Simulation summary

| crystal | space group | system | functional | remark | result | experiment |
|---|---|---|---|---|---|---|
| rhombohedral Al1 C1 O1 Y1 | R-3m | - | SG4 | - | average electron effective mass 0.37 mₑ | - |
| tetragonal magnesium indium selenide | I-4 | - | r2SCAN | - | theoretical band gap E_g 1.89 eV | - |
| tetragonal cadmium selenide | P42/mnm | - | HSE06 | - | cell parameter a 7.476 Å; lattice parameter c 4.366 Å; density 5.210 g/cm³; nearest-neighbor distance averaged over all atoms 2.635 Å; shortest bond length from Se to its first coordination sphere 2.635 Å; maximum first-shell Se–neighbour separation r_max 2.695 Å | CdSe (hexagonal 6mm, P63mc): density = 5.684 g/cm³ |
| tetragonal Rh1 Ta4 Zr1 | P4/mmm | - | PBEsol | - | formation energy -0.10 eV per atom | - |
| LaAg2GeSi | I4mm | +2.4% biaxial strain in the (001) plane, other dimensions held | HISS | without LO-TO splitting | top zone-centre optical mode 351 1/cm | - |
| rhombohedral Pb1 Sb2 Te4 | R-3m | - | rVV10 | - | formation energy -0.20 eV per atom | - |
| ScSbSe | I4/mmm | - | HSE06 | - | volume 22.9 Å³/atom | - |
| cubic C1 In1 Mn3 | Pm-3m | - | PBEsol+DMFT | - | theoretical band gap E_g 0.00 eV | - |
| tetragonal Al2 C1 Te1 | I-42d | - | GW (G0W0@HSE06) | - | theoretical band gap E_g 1.54 eV | - |
| Ni3Sn | P63/mmc | +0.8% biaxial strain in the (10-10) plane | PBEsol | - | volume 12.5 Å³/atom | unstrained Ni3Sn (P63/mmc): volume = 12.89 Å³/atom (diffraction) |
| cubic Au3 Cu1 | Pm-3m | - | r2SCAN | - | lowest zone-center optical phonon frequency (negative if imaginary) 79.80 1/cm; total EPC strength λ 0.237; conduction-electron mean free path at 300 K 22.31 nm | - |
| orthorhombic Ge1 Mn2 Se4 | Cmmm | - | optB86b-vdW | not the ground state | net magnetic moment μ 0.00 μ_B/atom | - |
| orthorhombic C2 Hf1 Zr1 | Pmmn | - | r2SCAN+SOC | - | volume 12.8 Å³/atom | - |
| Ba4Mg2Sb3As | Cm | - | WC | - | average electron effective mass 0.32 mₑ | - |
| orthorhombic B3 C1 Y2 | Imm2 | - | HSE06 | - | N(E) within ~0.2 eV of E_F 0.194 states/eV per atom | - |
| Z-phase TaCrN | P4/nmm | - | mBEEF | doubtful | N(E) within ~0.4 eV of E_F 0.304 states/eV per atom | - |